DFT results

PET-OMat-S (machine-learned potential) predicts that Al3 Co1 in P4₂/mnm, #136 has a lowest optical phonon frequency at Γ (imaginary shown as negative) of 79.58 cm-1.
WC gives the point defect N_O (3-fold site) in Hf3 O8 Ti1 in P4̄3m, #215 (1 out of 16) a total spin moment per cell of 1 Bohr magnetons and a maximum spin magnetic moment on a single atom of 0.608 Bohr magnetons.
rMS-RPBEl gives the point defect P_Sb in Ca6 Pd1 Sb2 in P6̄2m, #189 (1 out of 6) a density of states within about 0.4 eV of the Fermi energy of 0.557 states/eV per atom.
HSE06 hybrid DFT predicts that Ge2 La1 Pd4(001) in P4₂/mnm, #136 (thickness t = 9.8 Å) has a WF of 3.9 eV.
DFT (PBEsol) gives Li8O2BrCl3 in Amm2 a heat of formation of -1.8 eV per atom.
TM gives orthorhombic LaGaO₃ in Pnma, #62 (remark: doubtful: it includes the strain energy of another functional's geometry) a heat of formation of -2.9 eV per atom.
DFT (PBEsol) predicts that Rb4 Se1 Te1(112̄0) in R3̄m, #166 (thickness t = 8.7 Å) has an IP of 3.6 eV.
WC predicts that Mg1 Zr3 in Fmmm, #69 has a density of states within about 0.4 eV of the Fermi energy of 1.019 states/eV per atom.
DFT (PBEsol) gives As1 Ga1 In4 P4 in I4̄m2, #119 a B_0 of 67 GPa.
r2SCAN meta-GGA gives the point defect O_S (site 2 of 2) in Al1 S3 Y4 in Cmmm, #65 (1 out of 12) (remark: doubtful: the result may have an error that comes from the set-up or the analysis) an average distance from the dopant site to its 6 nearest neighbors of 2.723 Å.
When undoped Ag1 C1 N1 O1 (Cmcm) is measured, the optical gap is 4.0 eV (optical). DD-r²SCANH predicts that the point defect Na_Ag in Ag1 C1 N1 O1 in Cmcm, #63 (x_Na = 8.33%) has a calculated widest gap in the density of states around E_F of 4.530 eV and a calculated E_gap (HOMO-LUMO) of 4.530 eV.
PBEsol+D3(BJ) predicts that Si2Sb2Te3S3 in P1 has a calculated VBM–CBM gap of 0.6 eV.
HSE06 hybrid DFT gives VHf2NbC4 in P-1 a density of states within about 0.4 eV of the Fermi energy of 0.308 states/eV per atom.
optPBE-vdW predicts that Cs2 F6 Ir1 K1 in Fm3̄m, #225 has an electron band mass of 1.71 m_0.
DFT (PBEsol) predicts that Cu1 Ge2 Hf1(101) in P4/nmm, #129 (thickness t = 3.5 Å) has a density of states within about 0.2 eV of the Fermi energy of 0.375 states/eV per atom.
DFT-LDA predicts that TiFe4Au in F-43m has a density of states within about 0.4 eV of the Fermi energy of 1.074 states/eV per atom, a spin polarization ratio near the Fermi energy of -12.06 % and a maximum spin magnetic moment on a single atom of 1.658 Bohr magnetons.